Calculated properties

ordered AlP$_{0.5}$As$_{0.5}$ in P$\bar{4}$m2 was studied in GGA-PBEsol, where its lattice parameter along the a axis equals 3.941 Å and its unit-cell edge length c equals 5.576 Å.

Sc$_{5}$AlN$_{6}$ in C2/m was studied in GGA-PBE, where its lattice parameter along the a axis equals 16.33 Å, its unit cell dimension b equals 3.148 Å and its unit-cell edge length c equals 5.469 Å.

Within GGA-PBEsol, B substituting for C in otavite (CdCO3) in R-3c (25% B) is found to have a lattice parameter along the a axis of 4.960 Å, a unit-cell edge length c of 16.20 Å, a mean distance between the dopant and its 3 nearest neighbours of 1.368 Å and a per-atom volume change ΔV/V$_{0}$ of 0.110 %.

In the lab, BiFeO3 (R3c) shows a = 5.578, c = 13.865 Å (powder XRD). alpha-BFO was studied in GGA-PBE, where its lattice parameter along the a axis equals 5.619 Å and its unit-cell edge length c equals 14.03 Å.

Within GGA-PBE, a carbon-on-silicon substitution (C$_{\mathrm{Si}}$) in MnP-type palladium monosilicide in Pnma (1 in 16) is found to have a lattice parameter along the a axis of 5.671 Å, a unit cell dimension b of 3.354 Å, a unit-cell edge length c of 6.387 Å, a mean distance between the dopant and its 8 nearest neighbours of 2.623 Å and a per-atom volume change ΔV/V$_{0}$ of 0.912 %.

Measurements on KSbO3 (R-3) find a = 5.361, c = 18.211 Å (diffraction). Within GGA-PBE, potassium metaantimonate in R$\bar{3}$ is found to have a lattice parameter along the a axis of 5.480 Å, a unit-cell edge length c of 18.59 Å, a D$_{calc}$ of 4.304 g/cm³, an average distance from each atom to its closest neighbor of 2.146 Å and a closest atom–atom distance of 2.029 Å.

In the lab, LiPS3 (C2/m) shows a = 11.116, b = 7.007, c = 6.525 Å (powder diffraction, on the paper's own axes). LiPS$_{3}$ in C2/m was studied in GGA-PBE, where its lattice parameter along the a axis equals 11.30 Å, its unit cell dimension b equals 7.168 Å, its unit-cell edge length c equals 6.718 Å, its D$_{calc}$ equals 2.027 g/cm³, its average distance from each atom to its closest neighbor equals 2.148 Å and its β (conventional cell) equals 126.2 degrees.

Experimentally, unstrained WSe2 (P63/mmc) has a = 3.28 Å. 2H-WSe2 in P63/mmc (under +0.5% of biaxial strain in the (0001) plane) was studied in rev-vdW-DF2, where its lattice parameter along the a axis equals 3.297 Å and its unit-cell edge length c equals 13.11 Å.